Simulation summary

At the HSE level, Td-NbIrTe4 (Pmn21) shows a calculated E_gap of 0.00 eV.
At the HSE level, schmitterite (UTeO5) shows a calculated E_gap of 3.84 eV.
According to r²SCAN, Y3AsS2 (#71) has a calculated E_gap of 0.00 eV.
At the HSE level, KTlAgF6 (C2) shows a calculated E_gap of 3.04 eV.
According to HSE, Hg2CdTeSe2 (#36) has a calculated E_gap of 0.46 eV.
According to HSE, CsNbSBr4 (C2) has a calculated E_gap of 2.70 eV.
At the HSE level, Rb4IrO4 (#87) shows a calculated E_gap of 2.42 eV.
According to HSE, KAmAsS4 (#11) has a calculated E_gap of 0.93 eV.
At the HSE level, C8H6AgNO2 (P21/c) shows a calculated E_gap of 3.39 eV.
According to HSE, C18H10F6 (P-1) has a calculated E_gap of 1.96 eV.
At the HSE level, Eu2InSbO7 (Imma) shows a calculated E_gap of 2.62 eV.
At the HSE level, Sr3Co3N5 (#2) shows a calculated E_gap of 1.44 eV.
At the HSE level, NiGeP (#14) shows a calculated E_gap of 0.00 eV.
At the HSE level, FeCr2O8(NO2) (#12) shows a calculated E_gap of 3.13 eV.
At the HSE level, Cs2CoF4 (#139) shows a calculated E_gap of 5.09 eV.
According to HSE, SrMgAsI (#166) has a calculated E_gap of 2.41 eV.
At the HSE level, BiFeO3 (#99) shows a calculated E_gap of 2.74 eV.
At the r²SCAN level, MnIrZn4 (#63) shows a calculated E_gap of 0.00 eV.
At the HSE level, LiAuCl4 (#15) shows a calculated E_gap of 3.07 eV.
In the lab, La2TeO6 (P212121) shows an optical gap of 4.3 eV (roughly, at an unstated temperature, from a diffuse-reflectance Tauc plot, on a powder). According to HSE, La2TeO6 (#19) has a calculated E_gap of 5.01 eV.
According to r²SCAN, V2WMoC3 (#8) has a calculated E_gap of 0.00 eV.
According to HSE, MnPuI6 (#162) has a calculated E_gap of 1.10 eV.
At the HSE level, BaFe3(CO3)4 (#146) shows a calculated E_gap of 3.79 eV.
At the r2SCAN+rVV10 level, Rb2LiNp2S6 (#12) shows a calculated E_gap of 0.63 eV.
According to HSE, Zn3V9O16 (C2) has a calculated E_gap of 1.47 eV.
At the GW (G0W0@r2SCAN) level, Ba5TeS4 (C2/m) shows a calculated E_gap of 3.25 eV.
At the r2SCAN+rVV10 level, Eu5Cd2Sb5O (#63) shows a calculated E_gap of 0.00 eV.
At the r²SCAN level, MnTa4C2S4 (P2/m) shows a calculated E_gap of 0.00 eV.
At the HSE level, C8H9CoNO6 (#2) shows a calculated E_gap of 3.70 eV.
At the HSE level, Pb3PoO4Br2 (#38) shows a calculated E_gap of 2.56 eV.
According to GW (G0W0@r2SCAN), MgSeO3 (#62) has a calculated E_gap of 6.79 eV.
At the HSE level, LiCa2PuS4 (P2/m) shows a calculated E_gap of 1.61 eV.